DFT results

* ordered Pd₂In₀.₅Ga₀.₅ (P-6m2): MACE-MPA-0 (machine-learned potential) (remark: without LO-TO splitting) highest zone-center phonon frequency 213 cm-1
* VScSe₂Te₂ (P-6m2): DFT (r2SCAN) density of states within about 0.2 eV of the Fermi level 0.528 states/eV per atom, spin polarisation near the Fermi level -24.97 %, largest spin moment on one atom 1.358 μB
* elpasolite YNaCs₂Cl₆: DFT (PBEsol) static dielectric constant 10.0
* HT-CoLiO₂, +1.5% uniaxial deformation along [0001]: vdW-DF-cx (remark: without LO-TO splitting) highest zone-center phonon frequency 576 cm-1; vs experiment: unstrained CoLiO2 (rhombohedral layered, R-3m): highest zone-centre phonon = 595 cm⁻¹ (Raman spectroscopy)
* magnesium oxide (MgO) (P6₃mc), in the ZnO lattice: SevenNet-l3i5 (machine-learned potential) shear modulus (Hill average) 47.52 GPa, Young's modulus (Hill average) 124.9 GPa, elastic constant C11 181.6 GPa, elastic constant C12 92.52 GPa, elastic constant C13 66.37 GPa, elastic constant C33 195.6 GPa; vs experiment: unstrained MgO (cubic, Fm-3m): Young's modulus = 320 GPa; unstrained MgO (rock salt, Fm-3m): shear modulus = 130 GPa (293 K)
* ordered GeS₀.₅Se₀.₅, 2D form: LAK (remark: doubtful) electron affinity 2.87 eV
* Ag2CuSn (P3m1), at 7.5 GPa: SevenNet-0 (machine-learned potential) volume 17.4 Å³/atom
* AlInB2Sb4 (P-4m2), +1% biaxial strain in the (110) plane: revPBE density of states within about 0.4 eV of the Fermi level 0.111 states/eV per atom
* trigonal Se (P3₁21), uniaxially strained by +2% along [11-20], zero transverse strain: GLLB-SC mean electron effective mass 0.25 m_e
* MnCoS (F-43m): revPBE density of states within about 0.2 eV of the Fermi level 0.644 states/eV per atom, mean Fermi velocity 2.413 10⁵ m/s, spin polarisation near the Fermi level 99.80 %, largest spin moment on one atom 3.225 μB
* gallium aluminum phosphide (Ga₂AlP₃) (I-4m2), at a pressure of 2 GPa: GFN1-xTB (tight binding) volume 21.5 Å³/atom
* Ti₅C₂N₃ (C2/m), under biaxial strain of +1.5% in the (001) plane: DFT (r2SCAN) longest distance from C to its first shell of neighbours 2.166 Å, strain normal to the (001) plane -0.702 %
* W3VS5Se3 (P3m1), +3% biaxial strain in the (0001) plane: hybrid DFT (HSE06) calculated band gap 0.00 eV
* tungsten sulfide (WS₃) (Pm-3m), at a pressure of 3 GPa: rev-vdW-DF2 volume 24.7 Å³/atom
* scandium ruthenium nickel oxide (ScRuNi₂O₆) (R3), in the ScRuFe₂O₆ lattice: DFT (PBE) mean distance to the nearest neighbour 2.004 Å
* vanadium tin sulfide (VSnS₄) (P3m1), under biaxial strain of -0.75% in the (0001) plane: PBE+D3(BJ) largest spin moment on one atom 1.089 μB, energy relative to the unstrained cell 1.278 meV/atom, mean in-plane stress, positive in tension -1.278 GPa
* TiSi₂O₆ (C222), under biaxial strain of -0.75% in the (001) plane: rigid-ion Morse (force field) energy relative to the unstrained cell 0.648 meV/atom, mean in-plane stress, positive in tension -0.894 GPa
* Hg₅PbSeTe₅ (P3m1): DFT (PBE) formation energy -0.16 eV/atom
* NaCl-type SnAs: DFT (PBEsol) mean Fermi velocity 14.31 10⁵ m/s
* Ge₃C (C2/m), under biaxial strain of -2% in the (010) plane: SevenNet-0 (machine-learned potential) volume 17.0 Å³/atom
* manganese boride (MnB₂) (P6/mmm): DFT (r2SCAN) (remark: not the ground state) density of states within about 0.2 eV of the Fermi level 0.401 states/eV per atom, mean Fermi velocity 3.400 10⁵ m/s, spin polarisation near the Fermi level 51.60 %, largest spin moment on one atom 2.983 μB; vs experiment: ordered moment = 2.6 μB (for Mn, 77 K)
* intermetallic Fe₃Ni₂ (C2/m), uniaxially strained by -2.25% along [001], zero transverse strain: DFT (PBE) density of states within about 0.2 eV of the Fermi level 1.085 states/eV per atom, spin polarisation near the Fermi level -52.26 %, largest spin moment on one atom 2.575 μB, energy relative to the unstrained cell 6.891 meV/atom, uniaxial stress, positive in tension -8.473 GPa; vs experiment: unstrained Fe0.6Ni0.4 (alloy, Fm-3m): ordered moment = 2.44 μB (polycrystal, for Fe, 298 K, disordered, neutron scattering)
* Pd3Cu3Sn2 (R3m): DFT (PBE) density of states within about 0.2 eV of the Fermi level 0.350 states/eV per atom
* ordered GaTe₀.₂₅Se₀.₇₅ (P3m1): PBE+D3(BJ) hole mass (harmonic mean over directions) 0.161 m_e, shear modulus (Hill average) 18.42 GPa, Young's modulus (Hill average) 45.99 GPa, elastic constant C11 86.08 GPa, elastic constant C12 22.68 GPa
* magnesium iron oxide (MgFeO₃) (R-3), under biaxial strain of -1% in the (0001) plane: DFT (PBE) volume 9.6 Å³/atom
* WSTe, 2D form: HSE06@PBE calculated smallest direct gap 2.218 eV
* tin cadmium oxide (SnCdO₂) (P2₁/m): r²SCAN+D3(BJ) formation energy -1.26 eV/atom
* hafnium scandium boride (HfScB₂) (Pmc2₁): PET-MAD-S 1.6 (machine-learned potential) bulk modulus 109 GPa
* ordered Mg₀.₅Hg₁.₅GeSe₄ (C2), under biaxial strain of +1.6% in the (001) plane: DFT (PBE) lattice constant a 8.360 Å, lattice constant b 11.73 Å, lattice constant c 8.180 Å, density 5.811 g/cm³, mean distance to the nearest neighbour 2.497 Å, shortest distance from Mg to its first shell of neighbours 2.632 Å
* scandium gallium oxide (ScGaO₃) (R32), in the InGaO₃ lattice: DFT (PBEsol) mean distance to the nearest neighbour 2.033 Å, mean distance from the Sc site to its 6 nearest neighbours 2.147 Å
* zinc-blende ZnS (F-43m): DFT (PBEsol) mean electronic relative permittivity 6.095, long-wavelength refractive index (mean over directions) 2.469, birefringence (extraordinary less ordinary index) 0.000; vs experiment: electronic permittivity = 5.13, refractive index = 2.36 (cubic, polycrystal, at 600 nm, CVD, hot isostatically pressed, multispectral grade); ZnS (wurtzite, P63mc): size of the birefringence = 0.004 (single crystal, at 1400 nm)
* lithium tantalum niobium oxide (Li₃TaNb₂O₉) (Cmmm): DFT (PBEsol) (remark: doubtful) hole mass (harmonic mean over directions) 1.612 m_e